Computed values

[DFT (PBE)] trigonal NbW3CrN5 (space group P3m1), under biaxial strain of -1.5% in the (0001) plane, other dimensions fixed: average nearest-neighbor distance ⟨dNN⟩ = 2.141 angstrom, shortest bond length from W to its first coordination sphere = 2.142 angstrom, longest W–neighbour distance in the first coordination sphere = 2.211 angstrom
[DFT (PBEsol)] trigonal Li2CaSiO4 (lithium calcium orthosilicate) (space group P3121), +2.4% [0001] uniaxial strain, lateral dimensions fixed: strain energy Es = 3.271 meV per atom, uniaxial tensile stress (negative in compression) = 4.516 GPa
[r2SCAN meta-GGA] orthorhombic Cd3MgS2Se2 (space group Cmm2): polycrystalline shear wave velocity = 1.908 km s⁻¹, elastic Debye temperature θD = 214.9 K
[DFT (PBE)] trigonal W2N (ditungsten nitride) (space group P-31m): cell length a = 5.181 angstrom, cell length c = 4.831 angstrom, crystallographic density Dx = 16.93 g/cm^3, average nearest-neighbor distance ⟨dNN⟩ = 2.083 angstrom, shortest bond length from W to its first coordination sphere = 2.070 angstrom, longest W–neighbour distance in the first coordination sphere = 2.127 angstrom [measured: W2N (cubic, Fm-3m): density = 17.8 g/cm³ (298 K)]
[r2SCAN+rVV10] trigonal LiGaSSe (space group P3m1), +2% (0001) biaxial strain: D(E) averaged from about 0.2 eV below to about 0.2 eV above EF = 0.145 states/eV per atom
[DFT-LDA] HfPtSn (space group F-43m): crystallographic density Dx = 13.27 g/cm^3, average nearest-neighbor distance ⟨dNN⟩ = 2.714 angstrom, cell length a = 6.269 angstrom, mean Pt-site bond distance (CN = 8) = 2.714 angstrom [measured: a = 6.31 Å (diffraction)]
[DFT (PBE)] rhombohedral In2S3 (diindium trisulfide) (space group R-3): calculated minimum vertical band gap = 0.891 eV [measured: In2S3 (β, I41/amd): smallest direct gap = 2.03 eV (300 K, optical)]
[r2SCAN meta-GGA] monoclinic Ag2NiP2O7 (space group C2/c): net magnetic moment μ = 0.2 μ_B/atom
[RPBE] tetragonal LaReZn2 (space group P4/mmm): average vF = 3.168 10⁵ m/s
[MACE-MPA-0 (machine-learned potential)] Hf2SnO6 (space group Immm): formation enthalpy = -3.0 eV atom⁻¹
[DFT (PBEsol)] orthorhombic Cu2GeTe3 (copper germanium telluride) (space group Imm2): volume per atom = 26 Å^3/atom
[DFT (PBE)] rhombohedral Cu3TeS3Cl (space group R3m), -0.8% (10-10) biaxial strain: calculated minimum vertical band gap = 0.914 eV
[r2SCAN+rVV10] tetragonal CuSn2ZnO4 (space group P4mm), at a pressure of 6 GPa: volume change = -9.223 %
[non-SCC DFTB (tight binding)] triclinic SiO2 (silicon(IV) oxide) (space group P1): volume per atom = 16 Å^3/atom [measured: volume = 14.74 Å³/atom (diffraction)]
[DFT (PBEsol)] monoclinic W2TiRuO8 (space group P2/m): D(E) averaged from about 0.4 eV below to about 0.4 eV above EF = 0.437 states/eV per atom
[rev-vdW-DF2] tetragonal ReNCl4 (rhenium nitride tetrachloride) (space group I4), ε_[001] = +2.4%, uniaxial: calculated bandgap energy = 0.9 eV
[LDA+SOC] Bi2Te2Se, free-standing 2D crystal, strained +2% along both in-plane axes: calculated minimum vertical band gap = 0.414 eV
[CHGNet 0.3.0 (machine-learned potential)] rhombohedral NiCu3 (space group R-3m), -2% (0001) biaxial strain: volume per atom = 11 Å^3/atom
[DFT (PBEsol)] tetragonal Sr3HfTiO7 (space group I4mm), ε_[001] = -0.75%, uniaxial: average transverse strain = 0.170 %
[PET-OMAD-S (machine-learned potential)] γ-Ba4Ta2O9 (space group P63/m), -1.2% (0001) biaxial strain: strain energy Es = 2.343 meV per atom, average in-plane normal stress (+ tensile, − compressive) = -1.785 GPa
[r2SCAN meta-GGA] tetragonal AuBi (space group P4/mmm): D(E) averaged from about 0.4 eV below to about 0.4 eV above EF = 0.384 states/eV per atom
[EAM (force field)] tetragonal NiAl2 (space group I4/mmm): volume per atom = 15 Å^3/atom
[PET-OMat-S (machine-learned potential)] orthorhombic chromium monoboride, ε_[010] = -1%, uniaxial: softest optical mode frequency at q = 0 (negative if unstable) = 280.6 cm^-1
[DFT (PBE)] monoclinic SnGeO4 (space group P2/c), +2% (001) biaxial strain: calculated bandgap energy = 0.9 eV